Computed values

Compound; Space group; System; Theory; Remark; Result; experimental value
Zn2Sc2AlGaO8; Pm; -; MACE-MPA-0 (machine-learned potential); -; "shear modulus (Hill average) 62.94 GPa; Young's modulus (Hill average) 167.3 GPa; Poisson's ratio (Hill average) 0.329; longitudinal speed of sound in a polycrystal 7.302 km/s; transverse speed of sound in a polycrystal 3.688 km/s; elastic Debye temperature 546.7 K"; -
Nb5CN4; P-6m2; external pressure of 6 GPa; GGA-PBE; -; density of states within about 0.2 eV of the Fermi level 0.284 states/eV per atom; -
Ni3Pt3Fe2; Pmmm; -; EAM (force field); -; volume 12.1 Å³ per atom; -
SrBiCuS3; Cmcm; -; SevenNet-l3i5 (machine-learned potential); -; formation energy -0.91 eV per atom; -
PtSSe; -; 2D slab; HSE06@PBE; doubtful; electron affinity 4.34 eV; -
TiVMnFe; P4mm; at 5 GPa; GGA-PBEsol; -; "lattice constant a 2.861 Å; lattice constant c 5.747 Å; density 7.398 g/cm³; mean distance to the nearest neighbour 2.461 Å; shortest distance from Fe to its first shell of neighbours 2.471 Å; longest distance from Fe to its first shell of neighbours 2.977 Å"; -
Ga3P2As; Cm; atomic ordering with Imm2 symmetry; GGA-PBE; -; volume 22.1 Å³ per atom; -
PdNiLi4As4; C2/m; -; PET-OMat-S (machine-learned potential); -; "shear modulus (Hill average) 21.18 GPa; Young's modulus (Hill average) 55.23 GPa; Poisson's ratio (Hill average) 0.304; longitudinal speed of sound in a polycrystal 4.030 km/s; transverse speed of sound in a polycrystal 2.140 km/s; elastic Debye temperature 273.3 K"; -
Sn2Si6C5Ge3; P3m1; -; rev-vdW-DF2; -; volume 15.4 Å³ per atom; -
cubic perovskite potassium magnesium fluoride; -; (110) in-plane biaxial strain of +1%; SevenNet-l3i5+D3(BJ) (machine-learned potential); without LO-TO splitting; highest zone-center phonon frequency 452 cm⁻¹; unstrained KMgF3 (Pm-3m): highest zone-centre phonon 456.7 cm⁻¹ (single crystal, infrared reflectivity at room temperature)
yttrium orthoferrite; P63/mmc; ε_biax = +4.5% in the (0001) plane, all other strains zero; SCAN; not the ground state; net magnetic moment 1.00 μB per atom; -
CsCl-type cesium auride; Pm-3m; uniaxial strain ε = +1% along [110]; GGA-PBE; -; static dielectric constant 10.4; -